At the MN15-L level, Y₃Au₂Ge (space group P4/mmm) shows a density of electronic states g(E) within roughly 0.2 eV on either side of the Fermi level of 0.801 states/eV per atom. According to MACE-MPA-0 (machine-learned potential), ReB3 (space group R-3m) has a minimum optical phonon frequency ω_min at the Γ point (imaginary modes negative) of 91.50 1/cm. At the vdW-DF2 level, CuAgZnGeS₄ (space group I4̄) shows an average volume per atom of 22.5 Å³/atom. According to SevenNet-0+D3(BJ) (machine-learned potential), SrAcInO₄ (space group I4mm) has a bulk modulus B of 125 GPa. According to hybrid DFT (HSE06), Fr2ZnF5 (space group P4/mmm) (+2% uniaxial strain along [110]) has an average volume per atom of 23.4 Å³/atom. According to rVV10, HfZrSnSe₅Te (space group Cm) has an average volume per atom of 27.8 Å³/atom. Measurements on unstrained ZnAs (Pbca) find a volume of 19.46 Å³/atom (100 K, diffraction). At the DFT (r2SCAN) level, ZnAs (space group Pbca) (-0.8% [010] uniaxial strain) shows an average volume per atom of 19.3 Å³/atom. At the DFT (r2SCAN) level, ScSbSe (space group P4/nmm) (remark: without LO-TO splitting) shows a highest phonon wavenumber at q = 0 (without LO–TO splitting) of 240 1/cm. According to rigid-ion Morse (force field), MgZn₂O₃ (space group I4̄m2) (+2% isotropic strain within the (001) plane) has an average volume per atom of 11.9 Å³/atom. At the HSE12s level, Pd₃Mg (space group I4/mmm) shows a minimum optical phonon frequency ω_min at the Γ point (imaginary modes negative) of 125.9 1/cm. At the DFT (r2SCAN) level, MgCdSe2 (space group P-4m2) (+1.5% biaxial strain in the (100) plane, other dimensions held) (remark: without LO-TO splitting) shows a highest phonon wavenumber at q = 0 (without LO–TO splitting) of 306 1/cm. At the r2SCAN+rVV10 level, CoGa2Se4 (space group I-42m) (+0.75% biaxial strain in the (001) plane) shows an average volume per atom of 23.5 Å³/atom.